When TaSiC2 (R3m, rhombohedral) is calculated with PET-OMAD-S (machine-learned potential), the bulk modulus is 205 GPa.

We ran r2SCAN meta-GGA on AgCuSb2 (P-3m1, trigonal) and found that its bulk modulus is 78 GPa.

We ran GGA-PBEsol on tetragonal SrMoO4 and found that its bulk modulus is 72 GPa. Experiment gives it a bulk modulus of 73 GPa.

We ran GGA-PBEsol on ZnSe ((001) in-plane biaxial strain of +1%) and found that its bulk modulus is 63 GPa. Experiment gives unstrained ZnSe (F-43m) a bulk modulus of 62.4 GPa.

When Hf2NbCN2 (P3m1, trigonal) is calculated with r2SCAN meta-GGA, the bulk modulus is 273 GPa.

When Pt4Te3S (I-42m, tetragonal) is calculated with PET-OMAD-S (machine-learned potential), the bulk modulus is 91 GPa.

We ran RPBE on B2 NiAl (Pm-3m, cubic) and found that its bulk modulus is 152 GPa. Experimentally, it has a bulk modulus of 158 GPa.

We ran GGA-PBEsol on Sr4SeS3 (Pm-3m) and found that its bulk modulus is 51 GPa.

We ran GGA-PBEsol on wurtzite CdTe and found that its bulk modulus is 42 GPa. Experiment gives CdTe (F-43m) a bulk modulus of 42.4 GPa.

When Pt is calculated with MACE-MPA-0 (machine-learned potential), the bulk modulus is 250 GPa. Experimentally, it has a bulk modulus of 277 GPa (fcc).

When Ga2PAs (R-3m, rhombohedral) (at the lattice parameters of Al2PAs) is calculated with GFN1-xTB (tight binding), the bulk modulus is 124 GPa.

When CaPd2As2 (I4/mmm, tetragonal) is calculated with GGA-PBEsol, the bulk modulus is 101 GPa.

We ran GGA-PBEsol on NbTaRuC (P-6m2, hexagonal) and found that its bulk modulus is 268 GPa.

We ran GGA-PBEsol on ZrVC2 (P4/mmm, tetragonal) and found that its bulk modulus is 258 GPa.

When WSiC2 (P-4m2, tetragonal) is calculated with GGA-PBEsol, the bulk modulus is 222 GPa.

When B2 ZrOs is calculated with PET-MAD-S 1.6 (machine-learned potential), the bulk modulus is 174 GPa.

When CdAg (Pm-3m, cubic) (at the lattice parameters of MgAg) is calculated with GGA-PBEsol, the bulk modulus is 113 GPa.

We ran GGA-PBEsol on HfGeO4 (I41md) and found that its bulk modulus is 218 GPa. When HfGeO4 (I41/a) is measured, the bulk modulus is 242 GPa.

We ran GGA-PBEsol on PtCu3 (Pm-3m) (at 4.5 GPa) and found that its bulk modulus is 219 GPa.

When HfTa2C3 (P-3m1) is calculated with r2SCAN meta-GGA, the bulk modulus is 307 GPa.

When AgCuAl2 (P2/m) is calculated with PET-OMAD-S (machine-learned potential), the bulk modulus is 112 GPa.

We ran PET-OMAD-S (machine-learned potential) on HfPdSi (F-43m) and found that its bulk modulus is 169 GPa.

When CaMg2SbAs (P-3m1) (2 + 2 superlattice) is calculated with GGA-PBEsol, the bulk modulus is 47 GPa.

We ran MACE-MPA-0 (machine-learned potential) on TiAgNiAl (P4mm, tetragonal) and found that its bulk modulus is 123 GPa.